Simulation summary

rock-salt AgCl [Fm-3m], (001) surface, 16.3 Å film; DFT (LDA); calculated smallest direct gap: 2.020 eV [observed: bulk AgCl (Fm-3m): smallest direct gap = 5.1 eV (roughly, at an unstated temperature, from the absorption edge)]
TaTiSr2O6 [No. 123], point defect Sn_Ti, sublattice concentration 1/4; revPBE (remark: doubtful: it includes the strain energy of another functional's geometry); substitution energy: 6.25 eV
akimotoite (MgSiO3) [R-3], (0001) surface, 9.1 Å film; RPBE+D3; ionization potential: 4.74 eV
fcc titanium, (001) facet, 6.2 Å thick film; DFT (LDA); density of states within about 0.2 eV of the Fermi level: 2.188 states/eV per atom